- Mn$_3$Ag$_2$Al$_5$ in P4/mmm: DFT-PBEsol (remark: doubtful) lattice constant c 18.09 Å
- YScAl2O6 in P-3m1, +1% biaxial strain in the (10-10) plane: DFT-PBE lattice constant c 11.68 Å, density 4.128 g/cm³, mean distance to the nearest neighbour 1.944 Å, shortest distance from Al to its first shell of neighbours 1.860 Å, longest distance from Al to its first shell of neighbours 1.945 Å, strain normal to the (10-10) plane -0.954 %
- Na$_2$MnNiO$_4$ in I$\bar{4}$m2, -2.4% (100) biaxial strain: DFT-PBEsol lattice constant c 8.317 Å, density 4.901 g/cm³, mean distance to the nearest neighbour 1.908 Å, shortest distance from Ni to its first shell of neighbours 1.843 Å, longest distance from Ni to its first shell of neighbours 1.861 Å, strain normal to the (100) plane 1.568 %
- Sr$_2$MnFeO$_6$ in P4/mmm, +0.8% (100) biaxial strain: DFT-PBEsol lattice constant c 3.813 Å, density 5.728 g/cm³, mean distance to the nearest neighbour 2.059 Å, shortest distance from Mn to its first shell of neighbours 1.907 Å, longest distance from Mn to its first shell of neighbours 1.909 Å, strain normal to the (100) plane -0.488 %
- barium calcium tungsten oxide in I4/m, -1.2% (110) biaxial strain: DFT-PBEsol lattice constant c 8.328 Å, density 6.873 g/cm³, mean distance to the nearest neighbour 2.119 Å, shortest distance from O to its first shell of neighbours 1.920 Å, longest distance from O to its first shell of neighbours 1.937 Å, strain normal to the (110) plane 0.773 % [lab value: unstrained Ba2CaWO6 (I4/m): a = 5.936, c = 8.393 Å (powder X-ray diffraction)]
- alpha-cristobalite SiO2 in P41212: DFT-PBEsol (remark: doubtful) lattice constant c 6.976 Å [lab value: a = 4.97, c = 6.93 Å (α-cristobalite, 298 K)]
- AgO$_4$I in I$\bar{4}$2m: PBE+D3(BJ) (remark: doubtful) lattice constant c 7.210 Å, mean distance to the nearest neighbour 1.938 Å, shortest distance from O to its first shell of neighbours 1.843 Å, longest distance from O to its first shell of neighbours 1.843 Å
- ordered Mg$_{0.2}$Zn$_{0.8}$S$_{0.8}$Se$_{0.2}$ in R3m, -0.75% (10$\bar{1}$0) biaxial strain: DFT-PBEsol lattice constant c 47.18 Å, density 4.029 g/cm³, mean distance to the nearest neighbour 2.336 Å, shortest distance from Se to its first shell of neighbours 2.400 Å, longest distance from Se to its first shell of neighbours 2.427 Å, strain normal to the (10-10) plane 0.680 %
- KLaTi$_2$O$_6$ in P4/mmm, +1.5% (100) biaxial strain: DFT (LDA) lattice constant c 7.863 Å, density 5.234 g/cm³, mean distance to the nearest neighbour 2.088 Å, shortest distance from K to its first shell of neighbours 2.732 Å, longest distance from K to its first shell of neighbours 2.893 Å, strain normal to the (100) plane -0.932 %
- ordered Si$_{0.5}$Ge$_{0.5}$ in R$\bar{3}$m, -1% (11$\bar{2}$0) biaxial strain: DFT-PBEsol lattice constant c 18.99 Å, density 3.992 g/cm³, mean distance to the nearest neighbour 2.356 Å, shortest distance from Si to its first shell of neighbours 2.330 Å, longest distance from Si to its first shell of neighbours 2.392 Å, strain normal to the (11-20) plane 0.504 %
- ordered NiGe$_{0.25}$Si$_{0.75}$ in R3, +1.5% (10$\bar{1}$0) biaxial strain: DFT-PBE lattice constant c 8.135 Å, density 6.688 g/cm³, mean distance to the nearest neighbour 2.386 Å, shortest distance from Ge to its first shell of neighbours 2.469 Å, longest distance from Ge to its first shell of neighbours 2.532 Å, strain normal to the (10-10) plane -1.504 %
- ordered Mg$_{0.5}$Zn$_{0.5}$O in R3m, -2.25% (10$\bar{1}$0) biaxial strain: DFT-PBEsol lattice constant c 15.36 Å, density 4.357 g/cm³, mean distance to the nearest neighbour 1.955 Å, shortest distance from Mg to its first shell of neighbours 1.952 Å, longest distance from Mg to its first shell of neighbours 1.958 Å, strain normal to the (10-10) plane 2.359 %
- FeCo$_2$Ni in P4/mmm, +1% (100) biaxial strain: DFT-PBEsol lattice constant c 3.538 Å, density 9.068 g/cm³, mean distance to the nearest neighbour 2.453 Å, shortest distance from Co to its first shell of neighbours 2.453 Å, longest distance from Co to its first shell of neighbours 2.491 Å, strain normal to the (100) plane -1.266 %
- GeSi5N8 in I-4, +1.5% uniaxial strain along [110]: DFT (LDA) lattice constant c 6.455 Å, density 3.934 g/cm³, mean distance to the nearest neighbour 1.745 Å, shortest distance from Ge to its first shell of neighbours 1.824 Å, longest distance from Ge to its first shell of neighbours 1.829 Å, mean transverse strain -0.386 %
- TiWO$_5$ in Amm2: DFT-PBEsol (remark: doubtful) lattice constant c 12.69 Å
- ZnPb$_3$O$_4$ in P4mm, uniaxial strain ε = +0.5% along [100]: PBE+D3(BJ) lattice constant c 9.096 Å, density 8.488 g/cm³, mean distance to the nearest neighbour 2.224 Å, shortest distance from O to its first shell of neighbours 2.034 Å, longest distance from O to its first shell of neighbours 2.357 Å, mean transverse strain -0.256 %
- KO3Cl phase II in R3m: DFT-r2SCAN (remark: doubtful) lattice constant c 8.504 Å
- CaZn$_2$P$_2$ in P$\bar{3}$m1, +3% (10$\bar{1}$0) biaxial strain: DFT-PBEsol lattice constant c 6.937 Å, density 3.990 g/cm³, mean distance to the nearest neighbour 2.508 Å, shortest distance from P to its first shell of neighbours 2.403 Å, longest distance from P to its first shell of neighbours 2.542 Å, strain normal to the (10-10) plane -1.442 % [lab value: unstrained CaZn2P2 (trigonal P-3m1 Zintl phase): a = 4.038, c = 6.836 Å (powder X-ray diffraction refinement)]
- Ti2SiN in R-3m, +2.25% biaxial strain in the (11-20) plane: DFT-r2SCAN lattice constant c 19.98 Å, density 4.444 g/cm³, mean distance to the nearest neighbour 2.248 Å, shortest distance from Si to its first shell of neighbours 2.741 Å, longest distance from Si to its first shell of neighbours 3.021 Å, strain normal to the (11-20) plane -1.928 %
- ilmenite-type cobalt titanium trioxide, -1.5% (10$\bar{1}$0) biaxial strain: DFT-PBE lattice constant c 13.79 Å, density 5.042 g/cm³, mean distance to the nearest neighbour 1.907 Å, shortest distance from Ti to its first shell of neighbours 1.872 Å, longest distance from Ti to its first shell of neighbours 2.115 Å, strain normal to the (10-10) plane 1.458 % [lab value: unstrained CoTiO3 (R-3): density 4.987 g/cm³; unstrained CoTiO3 (ilmenite type, R-3): a = 5.066, c = 13.918 Å (298 K, X-ray diffraction)]
- MoSiC$_2$ in P3m1, +0.8% (10$\bar{1}$0) biaxial strain: DFT (LDA) lattice constant c 11.00 Å, density 5.470 g/cm³, mean distance to the nearest neighbour 1.904 Å, shortest distance from C to its first shell of neighbours 1.866 Å, longest distance from C to its first shell of neighbours 2.105 Å, strain normal to the (10-10) plane -0.727 %
- Zr$_4$CN$_3$ in R$\bar{3}$m, +0.75% (10$\bar{1}$0) biaxial strain: DFT-PBEsol lattice constant c 31.96 Å, density 7.155 g/cm³, mean distance to the nearest neighbour 2.284 Å, shortest distance from C to its first shell of neighbours 2.290 Å, longest distance from C to its first shell of neighbours 2.299 Å, strain normal to the (10-10) plane -0.495 %
- rutile VO2 in P42/mnm, -1% uniaxial strain along [100]: DFT-PBEsol lattice constant c 2.807 Å, density 4.780 g/cm³, mean distance to the nearest neighbour 1.905 Å, shortest distance from V to its first shell of neighbours 1.905 Å, longest distance from V to its first shell of neighbours 1.916 Å, mean transverse strain 0.391 % [lab value: unstrained VO2 (tetragonal VO2(R), P42/mnm): a = 4.554, c = 2.856 Å (above the 68 C transition); unstrained VO2 (tetragonal, P42/mnm): density 4.65 g/cm³ (theoretical density)]
- NbCrN$_2$ in P4/mmm, uniaxial strain ε = +3% along [100]: DFT-PBEsol lattice constant c 4.212 Å, density 7.326 g/cm³, mean distance to the nearest neighbour 2.106 Å, shortest distance from Nb to its first shell of neighbours 2.106 Å, longest distance from Nb to its first shell of neighbours 2.158 Å, mean transverse strain -0.757 %
- MnNi$_3$Al$_2$ in P4/mmm, uniaxial strain ε = -0.75% along [100]: DFT-PBEsol lattice constant c 8.598 Å, density 6.715 g/cm³, mean distance to the nearest neighbour 2.475 Å, shortest distance from Al to its first shell of neighbours 2.469 Å, longest distance from Al to its first shell of neighbours 2.487 Å, mean transverse strain 0.320 %
- ordered CoGe$_{0.25}$Si$_{0.75}$ in R3, -1.2% (10$\bar{1}$0) biaxial strain: DFT-PBEsol lattice constant c 7.639 Å, density 7.535 g/cm³, mean distance to the nearest neighbour 2.305 Å, shortest distance from Si to its first shell of neighbours 2.293 Å, longest distance from Si to its first shell of neighbours 2.773 Å, strain normal to the (10-10) plane 0.986 %
- Zr$_3$NbC$_4$ in R$\bar{3}$m, uniaxial strain ε = +2.4% along [1$\bar{1}$00]: DFT-PBE lattice constant c 32.07 Å, density 6.755 g/cm³, mean distance to the nearest neighbour 2.312 Å, shortest distance from C to its first shell of neighbours 2.274 Å, longest distance from C to its first shell of neighbours 2.379 Å, mean transverse strain -0.492 %
- tetragonal perovskite lead(II) titanate, pressure: 4 GPa: DFT-PBE (remark: doubtful) lattice constant c 4.184 Å [lab value: PbTiO3 (tetragonal perovskite, P4mm) at ambient pressure: a = 3.903, c = 4.144 Å (298 K)]
- Mg$_5$Zn$_2$O$_7$ in R$\bar{3}$m, uniaxial strain ε = -1.5% along [11$\bar{2}$0]: DFT-PBEsol lattice constant c 51.30 Å, density 4.609 g/cm³, mean distance to the nearest neighbour 2.092 Å, shortest distance from Mg to its first shell of neighbours 2.083 Å, longest distance from Mg to its first shell of neighbours 2.124 Å, mean transverse strain 0.350 %
- TiMo$_5$ in P4/mmm, uniaxial strain ε = +2% along [100]: DFT-PBE lattice constant c 9.465 Å, density 9.152 g/cm³, mean distance to the nearest neighbour 2.735 Å, shortest distance from Mo to its first shell of neighbours 2.722 Å, longest distance from Mo to its first shell of neighbours 2.768 Å, mean transverse strain -0.550 %
- Ta$_2$NbN$_3$ in P$\bar{6}$, +2% (10$\bar{1}$0) biaxial strain: DFT-PBEsol lattice constant c 2.953 Å, density 11.93 g/cm³, mean distance to the nearest neighbour 2.080 Å, shortest distance from Nb to its first shell of neighbours 2.180 Å, longest distance from Nb to its first shell of neighbours 2.202 Å, strain normal to the (10-10) plane -1.351 %
- TaNbCN in P3m1, -3.6% (10$\bar{1}$0) biaxial strain: DFT-PBEsol lattice constant c 5.647 Å, density 9.502 g/cm³, mean distance to the nearest neighbour 2.009 Å, shortest distance from N to its first shell of neighbours 2.017 Å, longest distance from N to its first shell of neighbours 2.075 Å, strain normal to the (10-10) plane 5.994 %